DFT results

compound	space group	case	method	remark	result	observed
HfSnTe4	C2/m	-	r2SCAN+D3(BJ)	doubtful	density of states N(E) averaged over approximately EF ± 0.2 eV 0.324 states/eV per atom	-
AlGaO₃	C2/c	+0.8% biaxial strain in the (001) plane	DD-r2SCANH	-	calculated Eg 6.25 eV	AlGaO3 (alloy, R-3c): band gap = 6.45 eV (film, XPS energy-loss onset)
C₆H₄BrNO	P2₁	at 1 GPa	r2SCAN+D3(BJ)	-	V/N 10.9 Å³ per atom	C6H4BrNO (P21) at ambient pressure: volume = 11.84 Å³/atom (100 K, diffraction)
Ga₇N₃As₃Sb	Imm2	-	SOGGA11	-	V/N 17.9 Å³ per atom	-
C₁₀H₆F₆N₂O₂	P1̄	at 4 GPa	r2SCAN+D3(BJ)	-	V/N 8.4 Å³ per atom	C10H6F6N2O2 (P-1) at ambient pressure: volume = 10.64 Å³/atom (294 K, diffraction)
NiAg2Mn2O6	R-3	-	DFT-r2SCAN	not the ground state	ΔHf -1.38 eV atom⁻¹	-
GeSe₂	I4̄2d	-	DFT-PBEsol	-	V/N 26.8 Å³ per atom	-
Au₂In₂Sb	P3̄m1	+2% biaxial strain in the (0001) plane, other dimensions held	vdW-DF3-opt1	doubtful	density of states N(E) averaged over approximately EF ± 0.2 eV 0.415 states/eV per atom	-
Ba₃As₂P	P6̄2m	-	DFT-PBEsol	doubtful: the gap is so narrow that the bands may be inverted	conduction-band effective mass 0.25 m0	-
AlB₆As₇	R3	-	DFT-PBEsol	-	V/N 14.8 Å³ per atom	-
Ti2PtCuAl2	P-6m2	-1.6% uniaxial strain along [1-100]	optB86b-vdW	-	calculated Eg 0.00 eV	-
Ir2Al3	P63/mmc	at 6 GPa	MS-B86bl	-	V/N 15.9 Å³ per atom	-
NbCo₄Pt	F4̄3m	+3% biaxial strain in the (001) plane	DFT (LDA)	-	density of states N(E) averaged over approximately EF ± 0.2 eV 1.693 states/eV per atom; spin polarization near EF -62.40 %; highest spin moment of any atom 1.045 μ_B; magnetocrystalline anisotropy K per atom (K > 0 for an easy axis) 0.209 meV per atom; MAE per unit volume (positive for easy-axis anisotropy) 2.784 MJ/m³; orbital magnetic moment of the most magnetic element 0.051 μ_B	-
C₆H₈N₂O₂	P2₁/c	-	r2SCAN+D3(BJ)	doubtful	cell length a 3.965 Å; min. N–1NN distance 1.286 Å	a = 3.997, b = 8.918, c = 8.925 Å (single crystal, 173 K, single-crystal X-ray diffraction, on the paper's own axes)
CsHS	P21/m	-	HISS	-	calculated Eg 4.69 eV	-
Au5Al	Pmmn	-	DFT-HSE06	doubtful	density of states N(E) averaged over approximately EF ± 0.4 eV 0.221 states/eV per atom	-
MnAl	P4/mmm	+3% uniaxial strain along [110], other dimensions held	PBEsol+SOC	-	total magnetic moment per atom 1.15 μB per atom	-
LuAgS2	I41md	at 6 GPa	BLYP+D3	doubtful	hole conductivity effective mass (directional harmonic mean) 0.425 m0	-
Sc₂MnCuAl₄	Amm2	-	SevenNet-l3i5 (machine-learned potential)	-	Hill shear modulus 33.87 GPa; VRH Young's modulus 90.53 GPa; ν_VRH 0.337; longitudinal sound speed in the polycrystalline material 5.867 km s⁻¹; aggregate shear-wave velocity VS 2.912 km s⁻¹; Debye characteristic temperature from elastic data 382.6 K	-
Ba₂Ti₂O₅	Pmmm	-	MACE-MPA-0 (machine-learned potential)	-	frequency of the lowest Γ-point optical mode (negative values denote imaginary frequencies) -126.6 cm⁻¹	-
cubic KCdF₃	-	-	GW (G0W0@r2SCAN)	-	optical absorption threshold at 10 per micron 8.444 eV; reflectivity at 589 nm 2.721 %; real part of the complex refractive index at 589 nm 1.395; extinction coefficient k at 589 nm 0.000; real part of the complex refractive index at 193 nm 1.480; extinction coefficient k at 193 nm 0.000	KCdF3 (Pnma): refractive index = 1.46 (at 589 nm)
MnFe₃PtCo	Pmm2	-	PBEsol+DMFT	-	largest lasting magnetic moment of any d shell in the paramagnetic regime 1.733 μ_B; largest instantaneous d-electron local moment 2.503 μ_B; mass enhancement factor 2.913	-
UTcC₂	Pnma	+3% shear strain between [001] and [100]	DFT-r2SCAN	-	density of states N(E) averaged over approximately EF ± 0.4 eV 1.183 states/eV per atom; strain energy per atom 3.825 meV per atom; σ_shear 3.548 GPa	-
NbRu₂Al₃	P4/mmm	+3.38% shear strain between [001] and [100]	DFT-PBEsol	-	density of states N(E) averaged over approximately EF ± 0.2 eV 0.741 states/eV per atom; strain energy per atom 6.309 meV per atom; σ_shear 4.215 GPa	-
Mn₂Ta₂CSi₂	I4/mmm	-	DFT-HSE06	doubtful; without LO-TO splitting	ω_max(Γ) 812 cm⁻¹	-
TiTe₃	P2₁/m	-	r2SCAN+rVV10	-	density of states N(E) averaged over approximately EF ± 0.2 eV 0.317 states/eV per atom	-
orthorhombic MoO₃	-	+1.6% biaxial strain in the (100) plane	DFT-HSE06	-	calculated direct band gap 4.332 eV	MoO3 (orthorhombic alpha-MoO3, Pnma): smallest direct gap = 3.2 eV (nanostructure, diffuse reflectance spectroscopy)
Ag₂IrCl₆	R3̄	-	BEEF-vdW	-	V/N 25.5 Å³ per atom	-
LaAlSiO	P6₃mc	at 2.5 GPa	DFT-r2SCAN	-	conduction-band effective mass 0.30 m0	-
SrTiV₂O₈	P3̄m1	started as P-3m1	DFT-r2SCAN	-	V/N 14.6 Å³ per atom	-
Cd₂MgSSe₂	P3̄m1	-	PET-OMAD-S (machine-learned potential)	without LO-TO splitting	ω_max(Γ) 269 cm⁻¹	-
TaNb₂WS₈	P6̄m2	-	rev-vdW-DF2	-	V/N 19.1 Å³ per atom	-